Calculated properties

## Ge2N2O (space group Cmc21), rhenium substitutional on germanium, 25% Re doping
r²SCAN results
net spin magnetic moment per cell: 1 μ_B

## Cd6SSe5 (space group Cmmm), neutral cadmium monovacancy (site 2 of 4), 24-atom supercell, referenced to the pure elements
PET-MAD-S 1.6 (machine-learned potential) results
defect formation enthalpy ΔH_f: 2.44 eV

## La3Pt2Ge4 (space group C2/m), (0 1 0)-oriented surface, thickness t = 8.7 Å
GGA-PBEsol results
density of states within about 0.2 eV of the Fermi energy: 0.741 states/eV per atom

## In2SiS2Se (space group P-1)
LDA results
remark: doubtful: it includes the strain energy of another functional's geometry
formation energy: -0.51 eV/atom

## VRh5 (space group Amm2)
SevenNet-0 (machine-learned potential) results
volume per atom: 14.1 A^3/atom

## stannite copper cadmium tin selenide, nickel substitutional on tin, substitution level 1/4
HSE results
remark: doubtful: it includes the strain energy of another functional's geometry
substitution energy: 1.62 eV

## SnWMoS6 (space group Cm)
MACE-MPA-0+D3(BJ) (machine-learned potential) results
volume per atom: 19.5 A^3/atom

## K4Ru2OCl10 (space group I4/mmm), Se substituting for Cl (1-fold site), 1 in 20
BEEF-vdW results
remark: doubtful: it includes the strain energy of another functional's geometry
substitution energy: 2.11 eV

## UReB3 (space group P63/mmc)
r²SCAN results
lattice constant a: 5.062 Å
lattice parameter c: 5.096 Å
lab value: a = 5.083, c = 5.095 Å (diffraction)

## Mo3CoNi2Si3 (space group Imm2), (1 0 0)-oriented surface, thickness t = 3.7 Å
r²SCAN results
mean nearest-neighbour distance: 2.227 Å
vertical distance between the film's topmost and bottommost nuclei: 3.067 Å
minimum atomic pair distance r_min: 2.072 Å

## La2Ru2Ga (space group C2/c)
r²SCAN results
volume per atom: 22.1 A^3/atom

## PoSbBr (space group P3m1), 2D slab, 2-layer
HISS+SOC results
remark: doubtful
computed band gap E_g: 0.18 eV

## Tl2CdGeS4 (space group I-42m), (0 0 1)-oriented surface, thickness t = 6.5 Å
HSE results
computed band gap E_g: 0.71 eV

## HfPo (space group P63/mmc), (11-20)-oriented surface, thickness t = 9.3 Å
r²SCAN+SOC results
vacuum work function: 3.61 eV

## ordered In0.75Al0.25P0.5As0.5 (space group C2), neutral phosphorus-on-indium antisite defect (site 2 of 2), 32-atom supercell, referenced to the pure elements
GGA-PBEsol results
defect formation enthalpy ΔH_f: 2.09 eV

## Cs2TaBr6 (space group Fm-3m), neutral tantalum monovacancy, supercell size: 36 atoms
r²SCAN results
mean outward displacement of first-shell atoms from the defect site: 0.458 Å
largest displacement magnitude among host-lattice atoms: 0.458 Å

## BaNi2Ga2 (space group I4/mmm), (100) surface, 4.2 Å film
HSE results
vacuum work function: 2.50 eV

## Hf5ZrCo2 (space group Cm)
GGA-PBEsol results
volume per atom: 18.6 A^3/atom

## 3R-CuCNS
LAK results
computed largest E_g near the Fermi energy: 2.471 eV
computed energy separation between the highest filled and lowest empty states: 2.471 eV
lab value: band gap 3.6 eV (beta, hexagonal (rhombohedral), powder, UV-visible absorption)

## BaHg2 (space group Imma)
r²SCAN results
density of states within about 0.4 eV of the Fermi energy: 0.706 states/eV per atom

## Pt5InGe (space group P4/mmm), Cu substituting for Pt (12-fold site), 1 in 20
r²SCAN results
density of states within about 0.4 eV of the Fermi energy: 0.342 states/eV per atom

## TiSiSb (space group P4/nmm)
vdW-DF-cx results
density of states within about 0.2 eV of the Fermi energy: 0.455 states/eV per atom

## Mg7Sn (space group I4/mmm), (1 0 0)-oriented surface, thickness t = 4.5 Å
HSE results
computed band gap E_g: 0.00 eV

## Ca2LaAu2 (space group P4/mbm), (100) surface, 11.8 Å film
HSE results
remark: doubtful: it includes the strain energy of another functional's geometry
surface energy σ: 0.81 J m⁻²

## Ca5As3 (space group P63/mcm), tantalum substitutional on calcium (14-fold site), substitution level 1/20
r²SCAN results
substitution energy: 4.43 eV

## ordered Ga0.2Al0.8N (space group I-4), (1 0 0)-oriented surface, thickness t = 13.9 Å
GGA-PBEsol results
surface energy σ: 4.13 J m⁻²

## Mg6VFeO8 (space group P4/mmm), neutral V-on-Mg antisite (site 3 of 3), 32-atom cell, from the pure elements
BLYP results
remark: doubtful: it includes the strain energy of another functional's geometry
defect formation enthalpy ΔH_f: 2.53 eV

## Sr2RuH6 (space group Fm-3m), (1 1 1)-oriented surface, thickness t = 13.0 Å
r²SCAN results
E_vac − E_CBM: 0.83 eV

## MgZnSiO4 (space group Pmc21), silver substitutional on magnesium, substitution level 1/4
r²SCAN results
net spin magnetic moment per cell: 1 μ_B
largest local magnetic moment (spin contribution): 0.412 μ_B

## NiCu5 (space group P-3m1)
GGA-PBEsol results
magnetization M: 0.03 Bohr magnetons per atom

## Ti3Rh2Pd (space group P4/mmm), (1 0 1)-oriented surface, thickness t = 11.2 Å
HSE results
remark: doubtful: it includes the strain energy of another functional's geometry
surface energy σ: 1.85 J m⁻²

## MgHg6Te7 (space group Cm), selenium substitutional on tellurium (site 7 of 7), substitution level 1/21
vdW-DF-cx results
remark: doubtful: it includes the strain energy of another functional's geometry
substitution energy: -0.08 eV